ZrSi4C5 (R3m, rhombohedral) | PBE | directionally averaged hole effective mass (harmonic mean): 0.361 m₀
Bi2RuFeO6 (R3, rhombohedral), -1.5% uniaxial strain along [0001] | PBE | unit cell dimension a: 5.683 Å | c: 13.63 Å | crystallographic density Dx: 8.769 g/cm³ | average distance from each atom to its closest neighbor: 2.089 Å | shortest center-to-vertex distance in the Fe coordination polyhedron: 1.985 Å | maximum first-shell bond length around iron: 2.162 Å
La2Rh2Li (P4/mbm, tetragonal) | PET-OMAD-S (machine-learned potential) | Voigt–Reuss–Hill shear modulus: 18.36 GPa | Young's modulus E in the Hill approximation: 50.55 GPa | elastic tensor component C11: 79.28 GPa | elastic tensor component C12: 61.33 GPa | elastic tensor component C13: 55.51 GPa | elastic tensor component C33: 119.0 GPa
wurtzite InSb, +1.6% biaxial strain in the (0001) plane | PBE | mean atomic volume: 37.4 Å³/atom [experiment: unstrained InSb (F-43m): volume = 33.98 Å³/atom (diffraction)]
ordered SnS0.5Se0.25Te0.25 (Pm, monoclinic) | LDA | directionally averaged hole effective mass (harmonic mean): 0.815 m₀
hexagonal perovskite RbNiCl3, +2% uniaxial strain along [0001] | PBE+U | magnetic moment: 0.40 μB per atom
TeGeO4 (Cmmm, orthorhombic) | r²SCAN+rVV10 (remark: doubtful: it includes the strain energy of another functional's geometry) | E_form: -1.27 eV/atom
hexagonal close-packed Ir | PBE | electronic DOS in a window of about ±0.2 eV centered on the Fermi energy: 1.236 states/eV per atom | avg. Fermi velocity vF: 5.226 10⁵ m/s
ordered PbZr0.5Ti0.5O3 (I4mm, tetragonal) | LAK | mean atomic volume: 14.1 Å³/atom
CsKTeCl6 (F-43m) | HSE06 | computed band gap: 3.51 eV
ordered GaAs0.25Sb0.75 (Cm, monoclinic), at 0.5 GPa | r2SCAN | unit cell dimension a: 14.06 Å | b-axis lattice constant: 4.251 Å | c: 7.350 Å | crystallographic density Dx: 5.522 g/cm³ | average distance from each atom to its closest neighbor: 2.550 Å | shortest center-to-vertex distance in the As coordination polyhedron: 2.460 Å
SnSeN2S (I-4m2, tetragonal), +2% uniaxial strain along [110] | PBEsol | unit cell dimension a: 3.577 Å | c: 12.15 Å | crystallographic density Dx: 5.508 g/cm³ | average distance from each atom to its closest neighbor: 2.102 Å | shortest center-to-vertex distance in the S coordination polyhedron: 2.494 Å | maximum first-shell bond length around sulfur: 2.565 Å